DFT results

formula; space group; system; theory; remark; result; experimental value
rhombohedral BiFeO3; R3c, No. 161; -; HSEsol; -; theoretical band-gap energy 3.11 eV; -
Sr2BiTaO6; P4/mmm, No. 123; -; DFT-PBEsol; -; cell volume per atom 15.2 Å^3/atom; -
EuGaO3; C2/m, No. 12; +1.6% uniaxial strain along [100], other dimensions held; hybrid DFT (HSE06); -; magnetization M 1.20 Bohr magnetons per atom; -
tetragonal PbTiO3; -; +1.5% biaxial strain in the (100) plane; DFT-PBEsol; -; cell volume per atom 12.9 Å^3/atom; unstrained PbTiO3 (P4mm): volume = 12.67 Å³/atom (158 K, diffraction)
FePb2TaO6; Pmna, No. 53; -; rSCAN; not the ground state; magnetization M 0.48 Bohr magnetons per atom; -
Co2Si; Fm-3m; spins alternating (110) planes; DFT (r2SCAN); -; highest spin moment of any atom 0.000 μB; -
1T-VSe2; -; -; rVV10; -; "electronic DOS in a window of about ±0.2 eV centered on the Fermi energy 0.533 states/eV per atom; avg. Fermi velocity vF 2.812 10⁵ m/s; electron spin polarization in an energy window around EF 7.64 %; highest spin moment of any atom 0.790 μB"; -
vacancy-ordered double perovskite Cs2HfCl6; -; -; DFT (r2SCAN); -; incompressibility 12 GPa; -
trigonal Te; -; +1.2% uniaxial strain along [1-100]; DFT-PBEsol; -; softest optical mode frequency at q = 0 (negative if unstable) 80.27 cm-1; -
Ga2TeS; R-3m; -; PET-OMat-S (machine-learned potential); without LO-TO splitting; highest-frequency Γ mode without LO–TO splitting 142 cm-1; -
CaCoZnIn3; Cmcm, No. 63; -; DFT-PBE; -; cell volume per atom 21.7 Å^3/atom; -
Au2ClBr; I41md, No. 109; -; DFT-PBE; -; cell volume per atom 30.2 Å^3/atom; -
Zn3H4O5; P-3m1, No. 164; -; MACE-MPA-0+D3(BJ) (machine-learned potential); -; "elastic modulus C44 20.53 GPa; Hill-averaged Poisson ratio 0.316"; -
Pb3HfTi2O9; Cmmm, No. 65; -; DFT-PBEsol; -; "lattice parameter along the a axis 5.631 Å; unit-cell parameter b 16.89 Å; c-axis lattice parameter 4.006 Å; density ρ 9.064 g/cm³; mean nearest-neighbor separation 2.091 Å"; -
TaVS5; Pmm2, No. 25; -; DFT (LDA); -; "lattice parameter along the a axis 4.586 Å; unit-cell parameter b 8.204 Å; c-axis lattice parameter 7.402 Å; density ρ 4.677 g/cm³; mean nearest-neighbor separation 2.283 Å; d_min(V–first shell) 2.165 Å"; -
MgLa6Al; P4/mmm; +3% uniaxial strain along [001]; DFT-PBEsol; -; mean lateral strain ε_lat -0.907 %; -
Ca4Co3F14; P-62m, No. 189; -; PBE+U; -; magnetization M 0.14 Bohr magnetons per atom; -
HfZr2VN4; Pmm2, No. 25; -; SevenNet-l3i5 (machine-learned potential); -; "shear modulus (VRH average) 106.7 GPa; isotropic Young's modulus in the Voigt–Reuss–Hill (VRH) scheme 280.5 GPa; Hill-averaged Poisson ratio 0.314; longitudinal wave speed cL in a polycrystal 6.788 km/s; isotropic aggregate VS 3.532 km/s; elastic-constant Debye temperature TD 523.5 K"; -
Hf2Zr2C3N; R3m; +2% uniaxial strain along [0001]; DFT-PBEsol; -; "lattice parameter along the a axis 3.252 Å; c-axis lattice parameter 32.57 Å; density ρ 9.844 g/cm³; mean nearest-neighbor separation 2.288 Å; d_min(Zr–first shell) 2.276 Å; longest Zr–neighbour distance in the first coordination sphere 2.358 Å"; -
Sb2Se2Te; -; free-standing 2D crystal; PET-OMAD-S (machine-learned potential); -; softest optical mode frequency at q = 0 (negative if unstable) 45.86 cm-1; -
rock-salt LiCl; -; -2% biaxial strain in the (001) plane; GW (G0W0 from LDA); -; theoretical band-gap energy 9.27 eV; unstrained LiCl (rock salt, Fm-3m): band gap = 9.4 eV (mostly low-temperature values)
B2 AuCd; -; -; BLYP; -; theoretical band-gap energy 0.00 eV; -
Sn3ZnS4; P3m1, No. 156; -; DFT (r2SCAN); -; hole eff. mass (directional harmonic avg.) 0.481 m_0; -
Ti2CuAl; Cmmm; at 4 GPa; optB88-vdW; -; cell volume per atom 14.8 Å^3/atom; -
Ir2RhNiAl4; P4mm, No. 99; -; DFT-PBEsol; doubtful: it includes the strain energy of another functional's geometry; heat of formation -0.89 eV atom⁻¹; -
Hf2TaC3; P-3m1, No. 164; -; DFT-PBEsol; -; "density ρ 13.53 g/cm³; mean nearest-neighbor separation 2.260 Å; lattice parameter along the a axis 3.212 Å; c-axis lattice parameter 7.886 Å; avg. NN distance at the Ta site (6 neighbors) 2.239 Å"; -
Pd3AuSn2; P-3m1, No. 164; -2% uniaxial strain along [1-100]; PET-OMat-S (machine-learned potential); -; cell volume per atom 17.8 Å^3/atom; -
MgZn4O5; I-4m2, No. 119; -3% biaxial strain in the (100) plane; SevenNet-0 (machine-learned potential); -; "energy difference ΔE with respect to the unstrained lattice 13.84 meV per atom; average in-plane stress (tensile positive) -5.891 GPa"; -
Hg2Zn5S6Te; R3m, No. 160; -1% biaxial strain in the (0001) plane; DFT-PBEsol; -; "energy difference ΔE with respect to the unstrained lattice 2.077 meV per atom; average in-plane stress (tensile positive) -1.239 GPa"; -
Fe6SnGeC2; P4/mmm, No. 123; -; DFT-PBE; doubtful: it includes the strain energy of another functional's geometry; heat of formation 0.06 eV atom⁻¹; -
SnSi4C5; P3m1, No. 156; -; DFT-PBEsol; -; hole eff. mass (directional harmonic avg.) 0.598 m_0; -
tetragonal ZrO2; -; -3% uniaxial strain along [001]; PET-OMat-S (machine-learned potential); -; softest optical mode frequency at q = 0 (negative if unstable) 106.4 cm-1; -